Computed values

compound & symmetry & system & method & remark & result & measured \\
\hline
tetragonal SrRuO$_3$ & I4/mcm & - & DFT (PBEsol) & - & net magnetic moment 0.00 μB/atom & SrRuO3 (orthorhombic distorted perovskite (GdFeO3 type), Pnma): saturation moment per atom = 0.28 μB (high-field magnetization) \\
trigonal In$_2$AlAs$_3$ & P3m1 & - & PBE+D3(BJ) & doubtful: the gap is so narrow that the bands may be crossed or inverted & theoretical smallest direct gap 0.140 eV & - \\
tetragonal YTaO$_4$ & P$\bar{4}$m2 & - & DFT-LDA & doubtful & mean electron effective mass 0.65 m_e & - \\
tetragonal CaVS$_3$ & P4mm & - & DFT (PBEsol) & - & net magnetic moment 0.20 μB/atom & - \\
trigonal Ge$_3$C & P3m1 & - & GFN1-xTB (tight binding) & without LO-TO splitting & highest zone-center phonon frequency 500 cm-1 & - \\
double perovskite Sr$_2$MgMoO$_6$ & I4/m & +2.4% uniaxial deformation along [100] & HSEsol & - & theoretical smallest direct gap 3.505 eV & unstrained Sr2MgMoO6 (I4/m): band gap = 2.7 eV (powder, diffuse reflectance) \\
orthorhombic IrPtSi$_2$ & Pmn2$_1$ & - & r²SCAN+rVV10 & doubtful: it includes the strain energy of another functional's geometry & formation energy -0.78 eV/atom & - \\
B$_2$PN & - & 2D sheet, +1.6% uniaxial strain along the shortest lattice vector, other dimensions fixed & HSE06 hybrid DFT & - & ionization energy 5.70 eV & - \\
ε-FeSi & - & - & DFT (PBE) & - & lowest optical phonon at the zone centre (negative if imaginary) 207.2 cm⁻¹ & - \\
Ti2SiGe & Pmmm & -0.5% biaxial strain in the (001) plane & DFT (PBE) & - & density of states within about 0.2 eV of the Fermi level 0.614 states/eV per atom; energy relative to the unstrained cell 0.540 meV/atom; mean in-plane stress, positive in tension -1.139 GPa & - \\
SnGeSe2 & Pmn21 & -1.5% biaxial strain in the (010) plane & rev-vdW-DF2 & - & lattice constant a 3.972 Å; lattice constant b 11.36 Å; lattice constant c 4.386 Å; density 5.861 g/cm³; mean distance to the nearest neighbour 2.692 Å; shortest distance from Sn to its first shell of neighbours 2.796 Å & - \\
rhombohedral ordered Si$_{2.5}$Ge$_{0.5}$C$_2$ & R3m & - & PET-OMAD-S (machine-learned potential) & doubtful: it includes the strain energy of another functional's geometry & formation energy -0.03 eV/atom & - \\
trigonal SnSi$_2$C$_3$ & P3m1 & -3% (0001) biaxial strain, out-of-plane dimension fixed & DFT (PBE) & - & energy relative to the unstrained cell 32.37 meV/atom; mean in-plane stress, positive in tension -14.43 GPa & - \\
ZrSi2Ge3 & I-4m2 & - & SCAN & - & density of states within about 0.2 eV of the Fermi level 0.272 states/eV per atom & - \\
ScInAlN3 & P3m1 & +1% biaxial strain in the (0001) plane, other dimensions held & r²SCANh & - & theoretical band gap 2.85 eV & - \\
C36 TiCo$_2$ & P6$_3$/mmc & -2% uniaxial deformation along [0001] & SevenNet-l3i5 (machine-learned potential) & - & energy relative to the unstrained cell 3.093 meV/atom; uniaxial stress, positive in tension -4.039 GPa & - \\